Calculated properties

Compound; Space group; System; Functional; Remark; Result; measured
ScNi; Pm-3m; (110) surface, 13.3 Å film; HSE06; doubtful: it includes the strain energy of another functional's geometry; E_surf 1.38 J/m^2; -
F6 In2 Ti1; C2/m; (010) slab, 3.8 Å thick; PBEsol; -; "average distance from each atom to its closest neighbor 2.030 angstrom; vertical distance between the film's topmost and bottommost nuclei 2.540 angstrom; shortest interatomic contact 1.865 angstrom"; -
Se2 Zr1; P63mc; free-standing 2D crystal, 2 layers thick; r2SCAN+rVV10; doubtful; VBM depth below vacuum 6.00 eV; Se2 Zr1 (P-3m1): ionisation energy = 6.12 eV (single crystal, (001) face, photoemission)
ordered In0.75Ga0.25Se; R3m; bromine substituting for selenium (BrSe) (site 3 of 4), 1-in-16 replacement; HSE06+D3(BJ); doubtful: a missing or small moment may come from starting with too little spin, or none; "total magnetization of the cell 0.000 μB; maximum atom-resolved spin moment 0.000 μB"; -
In7P6As; P1; -; PBEsol; -; "calculated max. energy gap near EF 0.400 eV; calculated energy of the lowest unoccupied state relative to the highest occupied state 0.400 eV"; -
CuAl7; Cm; -; HSE06; -; electronic density of states near the Fermi level (within about 0.4 eV) 0.300 states/eV per atom; -
Cs2 K2 O4 Os1; C2/m; (010) slab, 9.6 Å thick; r2SCAN+D3(BJ); -; maximum atom-resolved spin moment 0.959 μB; -
Er1 Ge1 Ti1; -; (001)-oriented slab, thickness ≈ 8 Å, La substituted for the outermost Er; HISS; -; magnetic moment per atom 0.28 μB per atom; -